DFT results

According to PBE0@PBE, trigonal MoSeTe [#164] (+2.4% biaxial strain in the (0001) plane) has a theoretical band-gap energy of 1.47 eV. At the LDA level, pyrite-type CdS$_2$ (+3% uniaxial strain along [111]) shows a theoretical band-gap energy of 0.87 eV. Experimentally, unstrained Sn (Fd-3m) has a band gap of 0 eV (at an unstated temperature). According to PBE+D3(BJ), α-Sn (-0.8% uniaxial strain along [001]) has a theoretical band-gap energy of 0.00 eV. In experiments on unstrained CdCr2S4 (spinel, Fd-3m), the optical gap is 1.6 eV (298 K). According to PBE0, spinel CdCr2S4 [Fd-3m] (+2.25% biaxial strain in the (001) plane) has a theoretical band-gap energy of 2.65 eV. According to GFN1-xTB (tight binding), orthorhombic GaB$_3$N$_3$P [#25] (at 4 GPa) has a theoretical band-gap energy of 0.76 eV. At the LDA level, tetragonal ScCo$_4$Al$_8$ [#139] (-0.8% biaxial strain in the (110) plane) shows a theoretical band-gap energy of 0.00 eV. At the optB88-vdW level, hexagonal Zr$_6$AlSiC$_4$ [#187] shows a theoretical band-gap energy of 0.00 eV. According to r²SCAN, rhombohedral Hf$_4$Ti$_3$N$_7$ [#166] (+4.5% uniaxial strain along [0001]) has a theoretical band-gap energy of 0.00 eV. In experiments on unstrained RuSi (P213), the band gap is 0.31 eV (activated resistivity). According to r²SCAN, B2 RuSi (-4.5% uniaxial strain along [001], other dimensions held) has a theoretical band-gap energy of 0.00 eV. According to HSE06@PBE, trigonal ordered MoSe$_{0.5}$Te$_{1.5}$ [#156] has a theoretical band-gap energy of 0.89 eV. As measured, unstrained AlAs (zinc blende, F-43m) has a band gap of 2.15 eV (300 K, indirect). At the GW (G0W0@PBE) level, zincblende AlAs [#216] (+4.5% shear strain between [001] and [110]) shows a theoretical band-gap energy of 1.85 eV. According to HSEsol, cubic perovskite CsCaCl$_3$ [#221] (-3% biaxial strain in the (110) plane) has a theoretical band-gap energy of 6.57 eV.